Calculated properties

At the DFT (PBE) level, Nb3VSe4Te4 in P3m1 (+3% biaxial strain in the (10-10) plane) shows a highest spin magnetic moment among all atomic sites of 1.214 Bohr magnetons.
At the DFT (PBEsol) level, NiNaKF4 in I4mm, no. 107 shows a highest spin magnetic moment among all atomic sites of 1.706 Bohr magnetons.
At the DFT (PBE) level, NbW2VS8 in Pmm2, no. 25 (remark: doubtful) shows a highest spin magnetic moment among all atomic sites of 1.109 Bohr magnetons.
At the PBE+U level, W2NiKO8 in P-3m1, no. 164 shows a highest spin magnetic moment among all atomic sites of 1.750 Bohr magnetons.
According to DFT (PBE), Co3VCaB in P6/mmm, no. 191 has a highest spin magnetic moment among all atomic sites of 0.000 Bohr magnetons.
According to DFT (PBE), TaZnNdCaO6 in F-43m, no. 216 (same cell size and shape as SrNdZnTaO6) has a highest spin magnetic moment among all atomic sites of 2.978 Bohr magnetons.
According to DFT (PBE), In3IrV2 in P63/mmc, no. 194 has a highest spin magnetic moment among all atomic sites of 2.200 Bohr magnetons.
According to PBE+U, Li3Cr3NiO8 in R-3m has a highest spin magnetic moment among all atomic sites of 2.920 Bohr magnetons.
At the DFT-LDA level, TiNiLa2O6 in Fm-3m, no. 225 shows a highest spin magnetic moment among all atomic sites of 1.465 Bohr magnetons. In the lab, TiNiLa2O6 (P21/c) shows an ordered moment of 2.05 μB (for Ni, 1.5 K, neutron powder diffraction).
According to PBE+U, CrZnCd3O6 in Cc, no. 9 has a highest spin magnetic moment among all atomic sites of 2.170 Bohr magnetons.
According to hybrid DFT (HSE06), MnCr2O4 in F-43m has a highest spin magnetic moment among all atomic sites of 4.006 Bohr magnetons.
According to DFT (PBEsol), TiBiSc2O6 in R3 (on the lattice of TiBiFe2O6) has a highest spin magnetic moment among all atomic sites of 0.271 Bohr magnetons.
At the DFT (PBE) level, FeBiSc2O6 in Cm, no. 8 ((001) in-plane biaxial strain of +2%) shows a highest spin magnetic moment among all atomic sites of 4.297 Bohr magnetons.
At the LDA+U level, FePO3 in C2/m (remark: not the ground state) shows a highest spin magnetic moment among all atomic sites of 3.576 Bohr magnetons.
At the PBE+U level, Hf2FeAuF11 in C2/m, no. 12 shows a highest spin magnetic moment among all atomic sites of 3.800 Bohr magnetons.
According to DFT-LDA, Cu6FeGeS8 in F-43m (at 20 GPa) (remark: doubtful) has a highest spin magnetic moment among all atomic sites of 0.000 Bohr magnetons.